Computed values

HSE06 hybrid DFT predicts that Ca$_3$CN$_2$Te$_2$ (space group C2/m) has a theoretical direct gap E$_g$^dir of 2.26 eV. In experiments on Sr2SiS4 (monoclinic P21/m), the band gap is 4.35 eV (powder, diffuse reflectance). HSE06 hybrid DFT gives Sr$_2$SiS$_4$ (space group Fd-3m) a theoretical VBM–CBM gap of 1.40 eV. As measured, HgS (P3121) has a band gap of 2.0 eV (α (cinnabar, hexagonal)). HSE06 hybrid DFT gives alpha-mercury sulfide a theoretical direct gap E$_g$^dir of 2.40 eV. r2SCAN+rVV10 gives indium hydroxide (In(OH)$_3$) (space group R3c) an average volume per atom of 9.1 Å³ per atom. r2SCAN meta-GGA predicts that FeNiCa$_2$O$_4$ (space group I4/mmm) has a total magnetic moment per atom of 0.55 μB per atom. r2SCAN meta-GGA predicts that EuCdSi (space group P63mc) has a ΔH$_f$ of -0.46 eV per atom. r2SCAN+rVV10 predicts that PdMnTe (space group P4/nmm) has a ΔH$_f$ of -0.42 eV per atom. r2SCAN meta-GGA predicts that Th3Pt3Bi4 (space group I4mm) has a theoretical VBM–CBM gap of 0.00 eV. r2SCAN meta-GGA predicts that SrAuSi (space group P63/mmc) has an average volume per atom of 24.5 Å³ per atom. r2SCAN meta-GGA gives NaTi2Se2S (space group P-3m1) an average volume per atom of 18.9 Å³ per atom. r2SCAN meta-GGA predicts that Zr$_2$Rb$_2$O$_5$ (space group P-6m2) has a total magnetic moment per atom of 0.00 μB per atom. DFT (PBEsol) gives BeCo$_2$Fe (space group Fm-3m) (remark: metallic, and in good metals electrons carry most of the heat) a Debye average elastic wave velocity (v$_m$) of 4.22 km/s, a maximum speed of sound in any direction of 7.49 km/s, a min. single-crystal sound speed (all directions) of 2.95 km/s, an acoustic impedance Z (polycrystal) of 53.9 MRayl and a Cahill minimum thermal conductivity κ$_{min}$ at 300 K of 1.40 W/mK. r2SCAN meta-GGA predicts that ReLaLiO$_5$ (space group C2/c) has an average volume per atom of 13.0 Å³ per atom. DFT (PBE) gives AlMnLi$_2$Te$_4$ (space group I-4) a total magnetic moment per atom of 0.50 μB per atom. r2SCAN+rVV10 predicts that AsSeBr (space group P3m1) has a theoretical direct gap E$_g$^dir of 1.37 eV. r2SCAN meta-GGA predicts that Mn$_3$GeC (space group Pm-3m) has a B$_0$ of 100 GPa. r2SCAN meta-GGA predicts that In3S5 (space group C2) has a theoretical VBM–CBM gap of 1.33 eV. r2SCAN meta-GGA predicts that VCr$_2$Se$_4$ (space group C2/m) has a largest atomic magnetic moment of 2.80 μ_B, a magnetization of 0.00 T and an energy of the lowest non-ferromagnetic order relative to the ferromagnetic state of -35 meV per magnetic atom. In the lab, AlF3 (R32) shows a density of 3.197 g/cm³ (hexagonal, calculated from unit cell). r2SCAN meta-GGA gives aluminum fluoride (AlF$_3$) (space group R32) a crystallographic density D$_x$ of 3.14 g/cm3 and a formation energy with respect to competing phases of 144 meV per atom. HSE06+D3 predicts that PbFCl-type strontium fluoroiodide has an average volume per atom of 25.1 Å³ per atom. r2SCAN+rVV10 gives LiReO4 (space group Cmcm) a total magnetic moment per atom of 0.00 μB per atom. DFT (PBE) predicts that SrPS$_3$ (space group P2$_1$/c) has an average volume per atom of 24.8 Å³ per atom. r2SCAN meta-GGA predicts that Ga$_6$Fe$_6$Sc (space group Immm) has a magnetization of 0.84 T and a modulus of the electron spin polarization P(E$_F$) of 53 %. r2SCAN, of the electrons alone gives La2(CN2)3 (space group C2/m) a refraction index of 2.049 and an optical birefringence of 0.662. r2SCAN+U gives VLiF$_3$ (space group Pmn2$_1$) a crystallographic density D$_x$ of 3.36 g/cm3. r2SCAN+rVV10 gives CrInZn$_2$Te$_4$ (space group P-3m1) a theoretical VBM–CBM gap of 0.00 eV. r2SCAN+rVV10 gives BeNiMn$_2$ (space group P4mm) an average volume per atom of 11.2 Å³ per atom. r2SCAN+rVV10 gives TiRb$_2$I$_2$Br$_4$ (space group I4/mmm) a ΔH$_f$ of -1.55 eV per atom. r2SCAN+D4 predicts that LiOH·3H$_2$O (space group P6$_3$) has a crystallographic density D$_x$ of 1.54 g/cm3 and a formation energy with respect to competing phases of 36 meV per atom. r2SCAN+rVV10 predicts that Fe$_2$Cs$_6$O$_5$ (space group C2/m) has a total magnetic moment per atom of 0.00 μB per atom. r2SCAN meta-GGA gives Al$_3$GaNiEu (space group Cmcm) an average volume per atom of 17.6 Å³ per atom. HSE06 hybrid DFT predicts that NaPO3 (space group C2/c) has a theoretical VBM–CBM gap of 7.23 eV.